{"formula": "In₃GaN₃Sb", "sg": "Amm2, No. 38", "xc": "DFT-r2SCAN", "Θ_D (elastic) [K]": 292.5}
{"formula": "Eu₂CuH₆", "sg": "P-3m1, No. 164", "xc": "DFT-HSE06", "calculated bandgap energy [eV]": 0.00}
{"formula": "LaHI₂", "sg": "P6₃/mmc, No. 194", "xc": "PET-OMat-S+D3(BJ) (machine-learned potential)", "V/N [Å^3/atom]": 28.9}
{"formula": "In3AlB8", "sg": "P6/mmm", "xc": "PET-MAD-S 1.6 (machine-learned potential)", "formation energy per atom [eV per atom]": 0.30}
{"formula": "Y₄SnSbS₂", "sg": "P2/m, No. 10", "case": "biaxial ε_∥ = -1.6%, (010) plane", "xc": "DFT-PBEsol", "V/N [Å^3/atom]": 24.0}
{"formula": "PdAu₄", "sg": "Immm, No. 71", "xc": "DFT-HSE06", "formation energy per atom [eV per atom]": -0.08}
{"formula": "MnFe6Ge6", "sg": "P6/mmm", "xc": "DFT-PBEsol", "magnetization M [μB/atom]": 0.93}
{"formula": "GaB4P5", "sg": "R3m", "case": "-1.5% biaxial strain in the (0001) plane", "xc": "DFT-r2SCAN", "strain along the (0001) plane normal [%]": 0.541}
{"formula": "KNi₂IO₆", "sg": "R3, No. 146", "xc": "PET-OMat-S (machine-learned potential)", "remark": "not the ground state; without LO-TO splitting", "ω_max(Γ) [cm⁻¹]": 685}
{"formula": "HfNiGe2", "sg": "Pmn21", "case": "+3% biaxial strain in the (100) plane", "xc": "DFT-PBEsol", "V/N [Å^3/atom]": 16.2}
{"formula": "ordered MnSn₀.₅Ge₀.₅", "sg": "I4mm, No. 107", "case": "biaxial ε_∥ = +3%, (001) plane", "xc": "DFT-HSE06", "calculated bandgap energy [eV]": 0.00}
{"formula": "BeCu₂PbTe₄", "sg": "I-4, No. 82", "xc": "DFT-PBEsol", "calculated bandgap energy [eV]": 0.00}
{"formula": "SnS₂ (stannic sulfide)", "sg": "R-3m, No. 166", "case": "+2.4% axial strain in the [1-100] direction", "xc": "HSE06+D3", "V/N [Å^3/atom]": 24.0}
{"formula": "CdZnS2", "sg": "P3m1", "case": "-1% biaxial strain in the (0001) plane", "xc": "DFT (LDA)", "calculated bandgap energy [eV]": 1.42}
{"formula": "RbMg4P3", "sg": "R-3m", "xc": "DFT-PBEsol", "electron effective mass m* [mₑ]": 0.35}
{"formula": "C4H9NO4Te", "sg": "Pc", "xc": "RS-DDH", "calculated bandgap energy [eV]": 6.03}
{"formula": "pyrite-type RuS2", "sg": "Pa-3", "xc": "r²SCAN+D3(BJ)", "V/N [Å^3/atom]": 14.7, "experiment": "volume 14.72 Å³/atom (diffraction)"}
{"formula": "BaSrMgH6", "sg": "P3m1", "xc": "PET-MAD-S 1.6 (machine-learned potential)", "formation energy per atom [eV per atom]": -0.52}
{"formula": "IrPt₁₂Ga₃", "sg": "P4/mmm, No. 123", "xc": "DFT-PBEsol", "electronic density of states near the Fermi level (within about 0.4 eV) [states/eV per atom]": 0.850, "spin polarization near E_F [%]": -0.80, "largest local magnetic moment (spin contribution) [μ_B]": 0.352}
{"formula": "Rh₄Cu₂In₂BC", "sg": "I4/mmm, No. 139", "case": "under +2.25% shear between [110] and [001]", "xc": "mBEEF", "calculated bandgap energy [eV]": 0.00}
{"formula": "W₃Ta₂MoAl₂", "sg": "Pm, No. 6", "xc": "AM05", "electronic density of states near the Fermi level (within about 0.2 eV) [states/eV per atom]": 0.546}
{"formula": "Ba₂SrZn₃In₉", "sg": "Fmm2, No. 42", "xc": "DFT-HSE06", "electronic density of states near the Fermi level (within about 0.4 eV) [states/eV per atom]": 0.285}
{"formula": "Ba₄Mg₄AlGa₃", "sg": "I4mm, No. 107", "case": "-1.5% axial strain in the [110] direction", "xc": "DFT-r2SCAN", "strain energy [meV per atom]": 0.955, "stress along the uniaxial loading direction (positive for tension) [GPa]": -0.568}
{"formula": "ordered Mo₁.₅W₁.₅Sn", "sg": "R-3, No. 148", "xc": "DFT-r2SCAN", "electronic density of states near the Fermi level (within about 0.4 eV) [states/eV per atom]": 0.523}